Calculated properties

With HSE06, we obtain for K2FrF3 in P-3m1, trigonal (uniaxially strained by +2.4% along [0001], zero transverse strain) a calculated minimum vertical band gap of 7.064 eV, an E(ε) − E(0) of 1.682 meV/atom and a σ (uniaxial, tension positive) of 0.986 GPa.

With HSEsol, we obtain for Mg5Se2Te3 in I-4m2, tetragonal (-1.6% [001] uniaxial strain) a calculated minimum vertical band gap of 2.972 eV.

Calculations on TaHfScO6 in P4_2nm, tetragonal (+1.5% [100] uniaxial strain) with GW (G₀W₀@r2SCAN) yield a calculated minimum vertical band gap of 5.347 eV.

With HSE06, we obtain for polar orthorhombic zirconium dioxide a calculated minimum vertical band gap of 5.632 eV. In experiments on ZrO2 (monoclinic, P21/c), the smallest direct gap is 5.3 eV (electron energy loss spectroscopy).

Calculations on Ag2CdGeTe2Se2 in C2 with evGW0@r2SCAN yield a calculated minimum vertical band gap of 0.580 eV.

Calculations on AlN in F-43m (+2% biaxial strain in the (001) plane) with evGW0@r2SCAN yield a calculated minimum vertical band gap of 6.127 eV. As measured, AlN (F-43m) has a smallest direct gap of 5.93 eV (film, spectroscopic ellipsometry).

Calculations on MgRaPH in P3m1, trigonal with WC yield a calculated minimum vertical band gap of 2.220 eV.

With HSE06, we obtain for Be2RbF5 in C2, monoclinic (under +6.75% shear between [001] and [010]) a calculated minimum vertical band gap of 9.307 eV, an E(ε) − E(0) of 2.377 meV/atom and a shear stress of 0.756 GPa.

Calculations on TiHf4S6Se4 in P3m1, trigonal (-1% [1-100] uniaxial strain) with HSE06+D3(BJ) yield a calculated minimum vertical band gap of 0.890 eV, an E(ε) − E(0) of 0.955 meV/atom and a σ (uniaxial, tension positive) of -1.422 GPa.

With HISS, we obtain for MgCsSbBr6 in P312, trigonal (at p = 3 GPa) a calculated minimum vertical band gap of 3.647 eV.

With HSE06, we obtain for AuBa2P in R-3m, rhombohedral a calculated minimum vertical band gap of 1.133 eV.

With HSE06, we obtain for Nb3HfSe6 in R-3, rhombohedral a calculated minimum vertical band gap of 1.149 eV.

Calculations on K2RbI3 in P-3m1, trigonal with r2SCANh yield a calculated minimum vertical band gap of 5.003 eV.

Calculations on beryllia in P6_3/m, hexagonal (at p = 6 GPa) with mBJ yield a calculated minimum vertical band gap of 9.563 eV. When BeO (wurtzite, P63mc) at ambient pressure is measured, the band gap is 10.5 eV (approximate value).

With HSE06, we obtain for BiFrBr6 in R-3, rhombohedral (+2.25% biaxial strain parallel to (11-20)) a calculated minimum vertical band gap of 1.342 eV.

With PBEsol, we obtain for Ag4Cl3Br in I-42m (-0.75% uniaxial strain along [001]) a calculated minimum vertical band gap of 0.990 eV.